Simulation summary

- Sc$_2$HfN$_2$ (scandium hafnium nitride) in Immm: DFT-HSE06 cell volume per atom 13.9 Å³/atom
- Cs2PdCuCl6 in I4/mmm: DFT-r2SCAN cell volume per atom 25.7 Å³/atom
- La$_2$Se$_3$ (lanthanum selenide) in R$\bar{3}$c: DFT-PBEsol cell volume per atom 32.3 Å³/atom
- δ-Sb$_2$Te: r²SCAN+rVV10 cell volume per atom 31.9 Å³/atom
- Ta$_5$Mo$_2$ intermetallic in R$\bar{3}$m: DFT-HSE06 cell volume per atom 17.2 Å³/atom
- hexagonal diamond Si in P63/mmc, +1% biaxial strain in the (11-20) plane: spline MEAM (force field) cell volume per atom 20.2 Å³/atom; vs experimental value: unstrained Si (Fd-3m): volume = 20.02 Å³/atom (298 K, diffraction)
- In2Al2N3As in Cmm2, at 4.5 GPa: SG4 cell volume per atom 14.8 Å³/atom
- FeIr2Rh in I-4m2, at 2 GPa: PET-OMat-S (machine-learned potential) cell volume per atom 13.3 Å³/atom
- Re2S3Te in Pm: rVV10 cell volume per atom 20.5 Å³/atom
- CdZn$_4$Se$_2$Te$_3$ in R3m, +1% [1$\bar{1}$00] uniaxial strain: DFT-PBEsol cell volume per atom 26.9 Å³/atom
- Pt3S2Se2Te2 in P3m1: BEEF-vdW cell volume per atom 23.1 Å³/atom
- famatinite-type Cu$_3$AsSe$_4$: HISS cell volume per atom 21.4 Å³/atom